First-principles data

corundum-type In2O3 (space group R-3c) by DFT-PBE (remark: doubtful: it includes the strain energy of another functional's geometry) -> formation energy -1.5 eV/atom; vs experimental value: formation enthalpy -925.92 kJ/mol (α, 298 K)
Bi2Se2Te, two-dimensional (2D) nanosheet by DFT-PBEsol -> ionization energy 5.9 eV
GeCuPF (space group #123) by DFT-PBEsol -> elastic constant C13 51.48 GPa, elastic constant C33 322.4 GPa, elastic constant C44 27.16 GPa, Poisson's ratio (Hill average) 0.282, longitudinal speed of sound in a polycrystal 5.491 km/s, transverse speed of sound in a polycrystal 3.025 km/s
GeSiN2O (space group Cm), +1% uniaxial strain along [100] by DFT-PBEsol (remark: doubtful) -> hole mass (harmonic mean over directions) 2.825 m_e
GaAlO3 (space group #167) by DFT-PBEsol -> hole mass (harmonic mean over directions) 0.774 m_e
Ta3NbCN3 (space group #8) by DFT (LDA) (remark: doubtful: it includes the strain energy of another functional's geometry) -> formation energy -0.8 eV/atom
Ta2O5 (space group Pbam) by DFT-PBE -> mean electron effective mass 0.73 m_e
ScAlO3 (space group #161) by optB88-vdW -> hole mass (harmonic mean over directions) 1.121 m_e
SnC (space group #216), lattice parameters set to TiC values by DFT-PBEsol -> elastic constant C44 128.1 GPa, Poisson's ratio (Hill average) 0.382, longitudinal speed of sound in a polycrystal 7.144 km/s, transverse speed of sound in a polycrystal 3.118 km/s, elastic Debye temperature 447.3 K
Sr2CoWS6 (space group #225), under an applied pressure of 8 GPa by AM05 -> net magnetic moment 0.1 μB/atom
Sn2TaSe3Te3 (space group P3m1) by PBE+D3(BJ) -> density of states within about 0.2 eV of the Fermi level 0.556 states/eV per atom
Li2TiO3 (space group #15), biaxially strained by -0.8% in the (001) plane by rigid-ion Morse (force field) -> volume 9 Å³/atom
K2PdC2 (space group P-3m1), -0.75% biaxial strain in the (10-10) plane by DFT-r2SCAN (remark: doubtful) -> mean electron effective mass 0.37 m_e
WS3 (space group #129) by PET-OMAD-S (machine-learned potential) (remark: doubtful: it relaxed to a cell whose proportions differ from the given one's by over 8%) -> shear modulus (Hill average) 12.33 GPa, Young's modulus (Hill average) 31.54 GPa, elastic constant C11 87.33 GPa, elastic constant C12 58.83 GPa, elastic constant C13 8.53 GPa, elastic constant C33 10.20 GPa
AuScI4 (space group #12) by PBE+D3(BJ) -> formation energy -1.0 eV/atom
cubic ZrO2 by revPBE -> volume 11 Å³/atom; vs experimental value: volume 10.99 Å³/atom (diffraction)